{"compound": "tellurium dioxide", "space_group": "Fdd2", "method": "revM06", "calculated smallest direct gap [eV]": 7.106, "experiment": "TeO2 (alpha-TeO2 (paratellurite), P41212): smallest direct gap = 3.79 eV (powder, diffuse reflectance spectroscopy)"}
{"compound": "GaInCu2O4", "space_group": "R-3m", "method": "DFT-r2SCAN", "calculated smallest direct gap [eV]": 1.415}
{"compound": "Zn2MgSeTe2", "space_group": "P3m1", "method": "LC-ωPBE", "calculated smallest direct gap [eV]": 6.131}
{"compound": "ZrRb2I3Br3", "space_group": "R-3m", "system": "at 3 GPa", "method": "DD-r2SCANH", "calculated smallest direct gap [eV]": 3.169}
{"compound": "Ag3Na3As2", "space_group": "R-3m", "system": "on the lattice of Na3Ag3Sb2", "method": "DFT-r2SCAN", "calculated smallest direct gap [eV]": 0.924}
{"compound": "ScY3O6", "space_group": "R3", "system": "-1.6% uniaxial strain along [0001]", "method": "DFT-HSE06", "calculated smallest direct gap [eV]": 6.153, "energy relative to the unstrained cell [meV/atom]": 1.709, "uniaxial stress, positive in tension [GPa]": -2.489}
{"compound": "C17H10FN3O2", "space_group": "P-1", "system": "at 4.5 GPa", "method": "r2SCAN+D3(BJ)", "remark": "doubtful: the cell isn't fully relaxed", "calculated smallest direct gap [eV]": 2.333}
{"compound": "HfZr2SrBa2O9", "space_group": "P-3m1", "method": "DFT-HSE06", "calculated smallest direct gap [eV]": 5.135, "hole mass (harmonic mean over directions) [m_e]": 1.201}
{"compound": "potassium tetratitanate", "space_group": "C2/m", "method": "DD-r2SCANH", "calculated smallest direct gap [eV]": 6.053, "experiment": "band gap = 3.54 eV (optical absorption edge)"}
{"compound": "ZnHg2PbSe4", "space_group": "R3m", "method": "DFT-HSE06", "calculated smallest direct gap [eV]": 0.880}
{"compound": "ZnHg3STe3", "space_group": "R3m", "method": "DFT (LDA)", "remark": "doubtful: the gap is so narrow that the bands may be crossed or inverted", "calculated smallest direct gap [eV]": 0.057}
{"compound": "HfCdF6", "space_group": "R-3", "system": "on the lattice of CoHfF6", "method": "DFT-HSE06", "calculated smallest direct gap [eV]": 8.410}
{"compound": "SnZrCu4Te6", "space_group": "Cm", "method": "TASK", "remark": "doubtful: the gap is so narrow that the bands may be crossed or inverted", "calculated smallest direct gap [eV]": 0.102}
{"compound": "AuAs3O8", "space_group": "C2/m", "method": "DFT-HSE06", "calculated smallest direct gap [eV]": 1.991}
{"compound": "tetragonal zinc phosphide", "system": "-1% biaxial strain in the (001) plane", "method": "DFT-HSE06", "calculated smallest direct gap [eV]": 1.176, "energy relative to the unstrained cell [meV/atom]": 1.823, "mean in-plane stress, positive in tension [GPa]": -1.264, "experiment": "unstrained Zn3P2 (tetragonal, P42/nmc): band gap = 1.5 eV (direct)"}
{"compound": "NiAs-type magnesium telluride", "space_group": "P63/mmc", "system": "+2% uniaxial strain along [11-20], other dimensions held", "method": "MS2", "calculated smallest direct gap [eV]": 2.436, "experiment": "unstrained MgTe (F-43m): band gap = 3.5 eV (quoted in the Experimental column of Table 1)"}
{"compound": "Zn4BeMgS6", "space_group": "Cm", "system": "+1% uniaxial strain along [100]", "method": "GW (G0W0 from HSE06)", "calculated smallest direct gap [eV]": 4.474}
{"compound": "BiAlSr2O6", "space_group": "I4/m", "method": "DFT-HSE06", "calculated smallest direct gap [eV]": 2.400}
{"compound": "Cd6S2Se3Te", "space_group": "Pm", "system": "+1.6% uniaxial strain along [001], other dimensions held", "method": "PBEsol+D3", "calculated smallest direct gap [eV]": 0.308}
{"compound": "Ga2In4Te3Se3", "space_group": "P3m1", "system": "+1.2% biaxial strain in the (0001) plane", "method": "HSE06+D3", "calculated smallest direct gap [eV]": 0.766, "energy relative to the unstrained cell [meV/atom]": 2.135, "mean in-plane stress, positive in tension [GPa]": 0.864}
{"compound": "Bi2Ba3P4", "space_group": "C2/c", "method": "B1WC", "calculated smallest direct gap [eV]": 1.380}
{"compound": "Cd2Ag4SiGeS8", "space_group": "Pm", "method": "DFT-HSE06", "calculated smallest direct gap [eV]": 2.057}
{"compound": "AlGaBSb3", "space_group": "Cm", "method": "M06-SX", "calculated smallest direct gap [eV]": 1.094}
{"compound": "HgNa4P2", "space_group": "R-3m", "system": "+0.75% uniaxial strain along [0001]", "method": "HSE06@PBE", "calculated smallest direct gap [eV]": 1.749}